DFT results

r2SCAN gives Y10Tl4C3 (I4/mmm, no. 139) an elongation of the equilibrium shape of 1, a flatness of the equilibrium shape of 1.89, a share of the equilibrium shape on its main form of face of 47 %, a mean surface energy of the equilibrium shape of 0.85 J/m², a formation energy of a 5 nm particle of -0.380 eV per atom and a sphericity of the equilibrium shape of 0.82.
r2SCAN predicts that the (100) surface of GdMnO3 (Pnma) has an adsorption energy of NH3 on a metal or metalloid ion of -1.12 eV.
the study of a defect in HSE06 (with r2SCAN's lattice and size correction) predicts that a vanadium-for-silicon substitution in 6H-silicon carbide (P63mc, no. 186) has a defect's donor level by HSE06, below the conduction-band bottom of 1.75 eV, a defect's acceptor level by HSE06, above the valence-band top of 2.04 eV and a defect's deepest level by HSE06, from the nearer band edge of 1.16 eV.
LDA gives CsCl-type ZrOs a density of 13.93 g/cm³, an energy above competing phases of -102 meV/atom and a states at Fermi level of 0.22 per eV per atom.
As measured, Y2O2S (P-3m1) has a band gap of 4.8 eV and a density of 4.86 g/cm³ (trigonal, 293 K). HSE06 predicts that hexagonal yttrium oxysulfide (P-3m1, no. 164) has a calculated least direct gap of 4.38 eV, a calculated band gap with spin-orbit coupling of 4.08 eV, a density of 4.92 g/cm³ and an energy above competing phases of -96 meV/atom.
Experimentally, Cu2Zn (phase not stated) has a Young's modulus of 99.665 GPa (transverse vibrations). r2SCAN predicts that Cu2Zn (P-3m1, no. 164) has a shear modulus of 46 GPa and a Young's modulus of 124 GPa.
r2SCAN gives CaSnSe2 (R-3m, no. 166) a volume of 27 Å³ per atom.
HSE06 predicts that CdSiF6 (R-3, no. 148) (remark: relaxed again to a volume 9% larger than its try's) has a bulk modulus in HSE06 of 18 GPa, a shear modulus in HSE06 of 20 GPa and a Young's modulus in HSE06 of 44 GPa.
r2SCAN predicts that MgZr4N5 (I4/m) has a surface energy of the lowest termination of the easiest face at the N-rich limit of 1.51 J/m² and a work function of the lowest termination of the easiest face at the N-rich limit of 2.24 eV.
the study of a defect (r2SCAN+rVV10, against HSE06's band edges, with one trapped carrier's self-interaction removed) gives a silver-for-lead substitution in Pb2Ti3O8 (C2/m, no. 12) a defect's formation energy in mid-gap, under the growth that favours it of 0.28 eV and a defect's formation energy in mid-gap on its cheapest site, under the growth that favours it of 0.28 eV.
PBEsol gives Zr3NbC4 (R-3m, no. 166) a mean surface energy of the equilibrium shape of 1.685 J/m², a share of the equilibrium shape on its main form of face of 100 %, a flatness of the equilibrium shape of 1, an elongation of the equilibrium shape of 1, a sphericity of the equilibrium shape of 0.81 and a formation energy of a 5 nm particle of -0.665 eV per atom.
r2SCAN predicts that a (201) slab of ScPtSi (Pnma, no. 62) has a surface energy of 1.7 J/m².
HSE06 gives ZrTeSe (P3m1, no. 156) a calculated least direct gap of 0.99 eV, a density of 5.38 g/cm³ and an energy above competing phases of 2 meV/atom.
r2SCAN predicts that ScZr2Bi (I-4, no. 82) has a mean surface energy of the equilibrium shape of 1.13 J/m², a share of the equilibrium shape on its main form of face of 41 %, a flatness of the equilibrium shape of 1, an elongation of the equilibrium shape of 1.08, a sphericity of the equilibrium shape of 0.94 and a formation energy of a 5 nm particle of -0.168 eV per atom.
HSE06 predicts that Ag2MgSiSe4 (I-42m, no. 121) has an energy of the cheapest swap of two unlike atoms of 0.19 eV.
r2SCAN predicts that BiInS2 (R-3m) has a volume of 26 Å³ per atom.
r2SCAN+rVV10 predicts that the (100) surface of Hg4TeSe3 (Pmn21) has a surface energy of 0.2 J/m².
HSE06, as a correction to r2SCAN predicts that the (010) surface of PrScO3 (Pnma) (against: GaN) (remark: 4f levels left out) has an ionisation energy by HSE06 of 5.35 eV and an electron affinity by HSE06 of -0.76 eV.
r2SCAN gives Ba8Ti3Nb4O24 (P-3m1, no. 164) a net moment of 0.0 μB per atom.
r2SCAN gives Na7Sr8Mn8TlH48 (Imm2) a shear modulus of 22 GPa and a Young's modulus of 54 GPa.
r2SCAN gives LaIr5Si2 (Immm, no. 71) a density of 14.75 g/cm³, an energy above competing phases of 50 meV/atom and a states at Fermi level of 0.66 per eV per atom.
HSE06 gives Nd2NCl3 (Pbcn) (remark: 4f levels left out) a calculated band gap of 4.5 eV.
r2SCAN+rVV10 predicts that Ag3AsSe4 (Pmn21, no. 31) has a binding energy of a hydrogen-like donor of 10.6 meV, an orbital radius of a hydrogen-like donor of 51.8 Å and a static permittivity that screens a point charge of 13.1.
r2SCAN predicts that spinel ZnSc2O4 has a shear modulus of 80 GPa and a Young's modulus of 207 GPa.
In the lab, AgTaS3 (Cmcm) shows a volume of 18.39 Å³/atom (diffraction). r2SCAN predicts that AgTaS3 (Cmcm, no. 63) has a volume of 19 Å³ per atom.
HSE06 predicts that KAs (P212121) has a calculated least direct gap of 1.34 eV and a calculated band gap with spin-orbit coupling of 1.33 eV.
r2SCAN gives AuSCN (R3m, no. 160) a density of 5.00 g/cm³, an energy above competing phases of 543 meV/atom and a cohesive energy of 4.22 eV/atom.
r2SCAN gives Sc4SiTe3 (P2/c, no. 13) a density of 5.02 g/cm³, an energy above competing phases of 5 meV/atom, a cohesive energy of 4.69 eV/atom and a states at Fermi level of 0.46 per eV per atom.
r2SCAN predicts that ZnAlON (Pca21, no. 29) has a density of 4.61 g/cm³, an energy above competing phases of 9 meV/atom and a cohesive energy of 4.86 eV/atom.
r2SCAN+rVV10 gives a (102) slab of Tl2CdBr2Cl2 (Ama2, no. 40) a surface energy of 0.3 J/m².
r2SCAN predicts that ordered Ge0.75Si0.25 (P-4m2, no. 115) has a density of 4.63 g/cm³, an energy above competing phases of 8 meV/atom and a cohesive energy of 4.06 eV/atom.
PBEsol predicts that HoRuGa3 (Pm-3m, no. 221) has a density of 9.38 g/cm³, an energy above competing phases of -12 meV/atom and a states at Fermi level of 0.34 per eV per atom.